Simulation summary

formula	symmetry	system	method	remark	highest-frequency Γ mode without LO–TO splitting [cm^-1]	measured
GaBAsSb	Pmm2	-	PET-OMat-S (machine-learned potential)	without LO-TO splitting	534	-
Ba$_{2}$RuNbO$_{6}$	P4/mmm	-	MACE-MPA-0 (machine-learned potential)	without LO-TO splitting	568	-
alpha-NiS	P63/mmc	+2.4% biaxial strain in the (0001) plane, other dimensions held	LDA	without LO-TO splitting	286	unstrained NiS (R3m): highest zone-centre phonon 370 cm⁻¹ (Raman)
HfNb$_{3}$Se$_{5}$O$_{3}$	Pmm2	-	SevenNet-l3i5 (machine-learned potential)	without LO-TO splitting	660	-
hexagonal potassium bismuthide	P6$_{3}$/mmc	in the unit cell of K$_{3}$Sb	GGA-PBE	without LO-TO splitting	131	-
LiPbAs	P4$_{2}$/mmc	-	r²SCAN	without LO-TO splitting	530	-
B2 AuZn	-	(001) biaxial strain, ε = +2%	GGA-PBE	without LO-TO splitting	131	-
Ti$_{3}$SiC$_{4}$	P-43m	-	PET-OMat-S (machine-learned potential)	without LO-TO splitting	682	-